First-principles data

Crystal, Space group, System, measured, Method, Remark, Result
SrGeMoO6, P312, -0.75% biaxial strain in the (11-20) plane, -, DFT (PBE), -, a-axis lattice constant 5.131 angstrom; c lattice constant 5.365 angstrom; theoretical density 4.749 g/cm^3; mean nearest-neighbour (NN) spacing 1.990 angstrom; minimum first-shell coordination distance d_min of Mo 1.922 angstrom; distance from Mo to its farthest first-shell neighbor 1.937 angstrom
CaTiO2S, P3m1, -, -, MACE-MPA-0 (machine-learned potential), without LO-TO splitting, highest optical phonon frequency at Γ 574 cm⁻¹
HfSnO4, Pnc2, -, -, PBE0@PBE, -, calculated minimum direct band gap 5.569 eV
GaAlN2, P3m1, -, -, DFT (PBEsol), -, direction-averaged hole mass mh (harmonic mean) 0.666 m₀
hcp Cu, -, -2.4% biaxial strain in the (11-20) plane, -, GFN1-xTB (tight binding), without LO-TO splitting, highest optical phonon frequency at Γ 167 cm⁻¹
In2BN3, Cmc2_1, -, -, PET-OMat-S+D3(BJ) (machine-learned potential), -, mean atomic volume 11 Å3/atom
Pb2ZnBr6, I4/mmm, -, -, DFT-LDA, -, lowest zone-center optical phonon frequency (negative if imaginary) -54.31 cm⁻¹
KSnAs, P63mc, -, -, DFT (PBEsol), -, E_form -0.4 eV per atom
InAlPSb, P3m1, -, -, DFT (PBEsol), -, mean atomic volume 27 Å3/atom
w-BN, -, +1.5% uniaxial strain along [0001], unstrained BN (F-43m): volume 5.91 Å³/atom (diffraction), r2SCAN meta-GGA, -, mean atomic volume 6 Å3/atom
GeSi5N8, I-4, at 8 GPa, -, DFT (PBEsol), -, relative volume variation -2.986 %
WSeTe, -, "atomically thin sheet, -2.4% biaxial strain in its plane", -, r2SCAN+rVV10, -, ionization potential 4.9 eV
2H β-GaSe, -, +1% biaxial strain in the (0001) plane, -, DFT-LDA, -, E_strained − E_unstrained 1.707 meV per atom; average of the two in-plane principal stresses (tension taken as positive) 1.194 GPa
CoNiIn2, P4/mmm, -2.4% biaxial strain in the (001) plane, -, r2SCAN meta-GGA, -, D(E) averaged from about 0.2 eV below to about 0.2 eV above EF 0.429 states/eV per atom; mean carrier speed at the Fermi energy 6.007 10⁵ m/s; electron spin polarization in an energy window around EF -18.90 %; maximum local spin moment 1.222 μ_B
Cd5SSe4, R3m, +3% biaxial strain in the (001) plane, -, rSCAN, -, me* 0.10 m₀
Na3AlP2, C2/c, -4.5% biaxial strain in the (001) plane, -, r2SCAN meta-GGA, doubtful, E_strained − E_unstrained 16.84 meV per atom